First-principles data

Q: What does r²SCAN+U, at the ground state's structure give for BaLa2O4 (Cc)?
A: The estimated depth of the Eu²⁺ 5d level below the conduction band minimum is 0.33 eV.

Task: estimate the DFT (r2SCAN) result for BaLaMgRuO6 (R3).
Answer: ΔHf -2.65 eV per atom

Q: What does r²SCAN+rVV10 give for K2CuVS4 (Fddd)?
A: The energy to release solid elemental sulfur is 1.23 eV per S atom and the first-step mass loss due to S release is 9.4 %.

Q: What does r²SCAN+rVV10 give for Ca4P2O (I4/mmm)?
A: The ρ is 2.64 g cm⁻³, the signed distance to the hull of all other phases (positive above) is -42 meV/atom and the E_coh is 4.62 eV per atom.

Q: What does PBE+U give for CrSbO4 (I41md)?
A: The total magnetic moment per atom is 0.00 μB/atom.

Q: What does r²SCAN+U give for Al3CrO6 (Cmc21)?
A: The ρ is 4.08 g cm⁻³ and the signed distance to the hull of all other phases (positive above) is 52 meV/atom.

Task: estimate the DFT-PBE result for ordered Cs1.5KNa0.5Sb (P2/m).
Answer: computed minimum vertical gap between the valence and conduction bands 0.36 eV

Q: What does DFT (r2SCAN) give for GdHO (R-3m)?
A: The ΔHf is -2.40 eV per atom.

Q: What does DFT (r2SCAN) give for BaAl2Ge2 (Pnma)?
A: The total magnetic moment per atom is 0.00 μB/atom.

Q: What does DFT (r2SCAN) give for Eu2InN (Cmcm)?
A: The total magnetic moment per atom is 0.00 μB/atom.

Q: What does PET-OMat, by classical dynamics give for KFe4O7 (P312) (element: K, temperature: 800, vacancies: 2) (remark: an upper limit)?
A: The log10 of the K tracer diffusion coefficient (or its upper bound) at 800 K with 2% K vacancies, from MD with a universal interatomic potential is -7.09 cm²/s.

Task: estimate the DFT (r2SCAN) result for GdCo2Be3 (P6/mmm).
Answer: maximum magnetic moment on an individual atom 7.12 μ_B, volume magnetization μ0M 0.00 T, absolute DOS spin polarization at EF 0.0 % and min(E_non-FM) − EFM -21 meV per magnetic atom

Task: estimate the PBE+U result for LaCu3Fe4O12 (Im-3).
Answer: computed minimum vertical gap between the valence and conduction bands 0.72 eV

Q: What does DFT-PBE give for Tl3LuF6 (P21/c) (no spin)?
A: The ρ is 7.02 g cm⁻³ and the E_coh is 4.39 eV per atom.

Task: estimate the DFT (r2SCAN) result for Ba5PdGaPb (Fmmm).
Answer: ΔHf -0.54 eV per atom

Q: What does PBEsol+DMFT at 600 K with a fixed double counting, paramagnetic give for BaTi2OTe2 (P4/mmm) (double counting: fixed, kelvin: 600)?
A: The DMFT spectral gap in the paramagnetic state is 0.0 eV, the mass enhancement m*/m from DFT+DMFT is 1.7, the γ_DMFT per f.u. is 24.2 mJ/(mol K²), the maximum persistent local magnetic moment along one axis in the paramagnetic state (DMFT) is 0.7 μ_B and the largest single-axis instantaneous local moment from dynamical mean-field theory is 1.69 μ_B.

Task: estimate the DFT (r2SCAN) result for Y2MgSn2 (P4/mbm).
Answer: volume 26.4 Å³/atom

Q: What does hybrid DFT (HSE06) give for α-AlAsO4?
A: The computed VBM–CBM gap is 6.28 eV.

Q: What does r²SCAN+U give for Sr3CoO5 (P63mc)?
A: The maximum magnetic moment on an individual atom is 2.93 μ_B, the volume magnetization μ0M is 0.00 T and the min(E_non-FM) − EFM is -10 meV per magnetic atom.

Task: estimate the DFT-PBE result for Mn2GeSe4 (P-42m).
Answer: ΔHf -0.34 eV per atom

Q: What does PBE+U linear response, Monte Carlo give for NiAs-type MnSe (transition: Néel)?
A: The Néel temperature from linear-response theory is 280 K.
Experiment gives MnSe (Fm-3m) a Néel temperature of 147 K (magnetic susceptibility maximum).

Task: estimate the DFT-PBE result for Y2Ga3 (Fdd2).
Answer: computed VBM–CBM gap 0.00 eV

Task: estimate the r²SCAN+U result for FeAsO4 (Cc).
Answer: maximum magnetic moment on an individual atom 3.84 μ_B, volume magnetization μ0M 0.00 T and min(E_non-FM) − EFM -12 meV per magnetic atom
In the lab, FeAsO4 (P21/c) shows an ordered moment of 4.01 μB (for Fe, 4.2 K, time-of-flight neutron powder diffraction).

Task: estimate the DFT (r2SCAN) result for LiSiBO4 (C2221).
Answer: volume 9.4 Å³/atom
Experiment gives LiSiBO4 (I-4) a volume of 9.29 Å³/atom (diffraction).

Q: What does DFT (r2SCAN) give for Na2MnH2O (Cc)?
A: The total magnetic moment per atom is 0.00 μB/atom.

Task: estimate the r²SCAN+U result for MnTiO3-II.
Answer: maximum magnetic moment on an individual atom 4.16 μ_B, volume magnetization μ0M 0.00 T and min(E_non-FM) − EFM -21.7 meV per magnetic atom
When it is measured, the ordered moment is 3.9 μB (for Mn, 2 K, neutron diffraction).

Q: What does DFT-PBE give for cristobalite-type BPO4 (I-4)?
A: The ρ is 2.66 g cm⁻³ and the E_coh is 5.98 eV per atom.
Experimentally, it has a density of 2.804 g/cm³ (tetragonal, X-ray density, grown by chemical transport).

Task: estimate the DFT (r2SCAN) result for LiMg2GaS4 (I-42m).
Answer: computed VBM–CBM gap 3.86 eV

Task: estimate the DFT (r2SCAN) result for Cs2Pt (P63/mmc).
Answer: volume 38.0 Å³/atom

Task: estimate the DFT (r2SCAN) result for MgVO3 (Cm).
Answer: maximum magnetic moment on an individual atom 0.70 μ_B, volume magnetization μ0M 0.00 T and min(E_non-FM) − EFM -14 meV per magnetic atom

Q: What does DFT (r2SCAN) give for Ba5Mn2Sn2Te3 (I4/mmm)?
A: The volume is 38.2 Å³/atom.

Q: What does r²SCAN+rVV10 give for BaHfN2 (P4/nmm)?
A: The ρ is 8.05 g cm⁻³, the signed distance to the hull of all other phases (positive above) is -128 meV/atom and the E_coh is 6.27 eV per atom.